[r2SCAN meta-GGA] Ag2ZnCl4 in P2_1/m, monoclinic: atomic volume = 22.2 Å3/atom
[r2SCAN meta-GGA] LaAuSn in P-62m, hexagonal, non-spin-polarized: formation energy from the elements = -0.83 eV/atom
[r2SCAN meta-GGA] Ba5PbGe2 in I4/mcm: total magnetic moment per atom = 0.00 Bohr magnetons per atom
[r2SCAN meta-GGA] Bi2MgHgS5 in C2/m, monoclinic: formation energy from the elements = -0.64 eV/atom
[r2SCAN meta-GGA] Cs2NaFe2S4 in C2, monoclinic: atomic volume = 28.1 Å3/atom
[HSE06 hybrid DFT] AgF3 in P6_122, hexagonal: computed band gap = 2.06 eV
[r2SCAN+U] Ba2MnGaO5 in Imma: highest magnetic moment on any atom = 3.62 μ_B, magnetisation μ0M = 0.35 T, absolute value of the spin polarization at EF = 100 %, E(lowest non-FM order) − E(FM) = 13 meV per magnetic atom
[r2SCAN meta-GGA] ThCo2Si2 in I4/mmm, tetragonal: total magnetic moment per atom = 0.30 Bohr magnetons per atom
[r2SCAN+rVV10] orthorhombic GeSe: rigidity modulus = 20 GPa, E-modulus = 49 GPa
[r2SCAN+U] NaCrCl3 in Cc, monoclinic: total magnetic moment per atom = 0.80 Bohr magnetons per atom
[a learned potential] CsCoO2 in C2/c, monoclinic: energy of the lowest competing structure from a structure search relative to this crystal (both relaxed with an MLIP only) = -65 meV per atom
[DFT (PBEsol)] Mo2O5 in Cmmm, orthorhombic: total magnetic moment per atom = 0.00 Bohr magnetons per atom
[r2SCAN meta-GGA] EuPdSi in P2_13, cubic: highest magnetic moment on any atom = 6.80 μ_B, magnetisation μ0M = 1.22 T, absolute value of the spin polarization at EF = 61 %, E(lowest non-FM order) − E(FM) = 1 meV per magnetic atom
[r2SCAN+rVV10] BiFeO3 in Pcca, orthorhombic: crystallographic density Dx = 7.42 g/cm³, cohesive energy = 4.73 eV/atom; vs measured: BiFeO3 (R3c): density 8.38 g/cm³ (bulk)
[r2SCAN meta-GGA] W4FeCoB4 in P4/mnc, tetragonal: total magnetic moment per atom = 0.00 Bohr magnetons per atom
[HSE06 hybrid DFT] CsBiKrF6 in F-43m, cubic: computed direct band gap = 4.91 eV
[r2SCAN meta-GGA] 6H-perovskite NaBa3Ru2O9: atomic volume = 14.4 Å3/atom; vs measured: volume 14.40 Å³/atom (293 K, diffraction)
[DFT (PBE)] ReB in P-6m2: rigidity modulus = 232 GPa, E-modulus = 569 GPa
[DFT (PBE)] LTO La2NiO4: highest magnetic moment on any atom = 1.31 μ_B, magnetisation μ0M = 0.00 T, E(lowest non-FM order) − E(FM) = -189 meV per magnetic atom; vs measured: ordered moment 1.7 μB (for Ni, roughly, by neutron diffraction)
[r2SCAN+U] FeF4 in Fdd2, orthorhombic, element: Li: average binding energy of interstitial Li = 6.57 eV/atom, mean lithium intercalation potential = 6.57 V, volumetric swelling on lithium uptake = 7.0 %, E_hull of the Li-filled phase (that phase excluded from the hull) = -2 meV per atom, V_avg for Li intercalation = 6.57 V
[r2SCAN+rVV10] Pb(OH)Cl in Pnma, orthorhombic: crystallographic density Dx = 6.30 g/cm³, energy above the lowest-energy combination of other phases = -36 meV per atom, cohesive energy = 3.73 eV/atom; vs measured: density 6.24 g/cm³ (laurionite, artificial crystals)
[HSE06 hybrid DFT] LiScTi2O6 in Pmc2_1, orthorhombic: computed direct band gap = 4.95 eV
[DFT (PBE)] ZrNb2B6 in P6/mmm, hexagonal: formation energy from the elements = -0.83 eV/atom
[DFT (PBE)] Pb3O2(TeO3) in Cmc2_1, orthorhombic: formation energy from the elements = -1.10 eV/atom
[r2SCAN meta-GGA] BeTa2O6 in P4_2/mnm, tetragonal: total magnetic moment per atom = 0.00 Bohr magnetons per atom
[r2SCAN+rVV10] AgHgAsTe3 in Cc, monoclinic: total magnetic moment per atom = 0.00 Bohr magnetons per atom
[r2SCAN meta-GGA] FeCoP in F-43m, cubic: atomic volume = 11.6 Å3/atom
[BEEF-vdW] LaYTe3 in Cmcm, orthorhombic: atomic volume = 34.8 Å3/atom
[r2SCAN+U] Li3V6O13 in Cm, monoclinic: crystallographic density Dx = 3.78 g/cm³, energy above the lowest-energy combination of other phases = 75 meV per atom
[r2SCAN+rVV10] BeSbF5 in Pnma, orthorhombic: crystallographic density Dx = 3.79 g/cm³, cohesive energy = 4.50 eV/atom
[r2SCAN+rVV10] β-Sn in I41/amd, no spin: formation energy from the elements = 0.07 eV/atom; vs measured: Sn (grey, Fd-3m): formation enthalpy -2.1 kJ/mol, or -0.0218 eV/atom (relative to white Sn)
[r2SCAN+D4] S18Cl2 in C2, monoclinic: atomic volume = 26.6 Å3/atom